Within HSE, SrCoO3 (P63/mmc) is found to have a calculated smallest direct band-gap energy E_g,dir of 2.61 eV.
Within r²SCAN, BaZn2P2 (Pnma) is found to have a G-modulus of 41.9 GPa, a Young's modulus (Y) of 104 GPa, a ν of 0.24, a mass density of 5.17 g/cc, a bulk modulus under hydrostatic loading of 67.0 GPa and a universal anisotropy index (5G_V/G_R + K_V/K_R − 6) of 0.13.
Within HSE, NbOI2 (C2) is found to have a calculated smallest direct band-gap energy E_g,dir of 1.76 eV, a calculated SOC-corrected band gap of 1.62 eV and a calculated minimum direct band gap with spin-orbit coupling of 1.69 eV. Experimentally, NbOI2 (C2) has an optical gap of 1.74 eV (nanostructure, 100 nm, optical absorption).
Tutton salt (NH4)2Ni(SO4)2·6H2O was studied in r²SCAN+U+rVV10, where its valence band edge splitting ΔE_v between spin channels equals 0.34 eV and its onset of opposite-spin states above the bottom of the conduction band equals 0.30 eV.
Fr2TlGdF6 (Fm-3m) was studied in r²SCAN shifted to the HSE06 gap, where its direct-transition absorption onset at α = 10 × 10⁴ cm⁻¹ equals 6.36 eV, its α_dir(589 nm) equals 0.00 per μm and its ideal solar cell efficiency for a 0.5 μm thick absorber with direct absorption only equals 0.0 %.
ZnInGaTe2S2 (C2) was studied in r²SCAN+rVV10, where its energy spacing of the two uppermost valence bands equals 0.35 eV.
La2Rh3PtGa4 (P-4m2) was studied in r²SCAN, where its formation energy per atom equals -0.92 eV/atom.
RaMnF6 (R-3m) was studied in HSE, where its largest magnitude of the magnetisation integrated over one Mn-centred atomic sphere equals 2.53 μ_B.
Within r²SCAN+rVV10, P2N6H10S (P21/c) is found to have a 3p orbital population per S atom (occupied states) of 4.7 and an occupied S 3p band center relative to the valence band maximum of -1.18 eV.
Within r²SCAN, Ni4GaGe (Pmc21) is found to have a mean net atomic charge of Ni from Bader analysis of -0.13 e, a mean net atomic charge of Ga from Bader analysis of 0.38 e and a mean net atomic charge of Ge from Bader analysis of 0.15 e.
Ca2AgAl6 (C2/m) was studied in r²SCAN, where its plasma frequency equals 4.63 eV, its RMS Fermi velocity equals 6.95 ×10⁵ m/s, its electrical resistivity times electron MFP equals 17.0 ×10⁻¹⁶ Ω m², its min. plasma freq. equals 4.19 eV, its largest intraband plasma frequency equals 5.13 eV and its product of bulk resistivity and mean free path (ρ_0λ) along the optimal axis equals 14.9 ×10⁻¹⁶ Ω m².
Within r²SCAN, Li5BSe4 (Pmmn) is found to have an electron mass parallel to the a-axis of 0.55 m_0, a m_e* along b of 0.60 m_0 and a m_e* along c of 1.4 m_0.
Within r²SCAN+U, Ba4PuNb3O12 (Im-3m) is found to have an EFG tensor eigenvalue V_zz for Ba of 4.50 ×10²¹ V/m², a η_Q(Ba) of 0.07, an absolute value of the nuclear quadrupole coupling constant of barium of 25.7 MHz, a highest nuclear quadrupole resonance frequency of barium of 12.9 MHz, an EFG tensor eigenvalue V_zz for Nb of -14.8 ×10²¹ V/m² and a η_Q(Nb) of 0.01.
Sc2NiGe (P21/m) was studied in r²SCAN, where its atomic volume equals 17.8 Å^3/atom.
MgGe2Se3 (Immm) was studied in r²SCAN shifted to the HSE06 gap, where its calculated offset of the absorption onset above the band gap equals 0.17 eV, its direct-transition absorption onset at α = 10 × 10⁴ cm⁻¹ equals 1.51 eV, its α_dir(589 nm) equals 49 per μm and its ideal solar cell efficiency for a 0.5 μm thick absorber with direct absorption only equals 25.2 %.
LaCo2B2N (I4/mmm) was studied in r²SCAN, where its plasma frequency equals 2.76 eV, its RMS Fermi velocity equals 3.96 ×10⁵ m/s, its electrical resistivity times electron MFP equals 28.1 ×10⁻¹⁶ Ω m², its min. plasma freq. equals 2.54 eV, its largest intraband plasma frequency equals 3.17 eV and its product of bulk resistivity and mean free path (ρ_0λ) along the optimal axis equals 24.8 ×10⁻¹⁶ Ω m².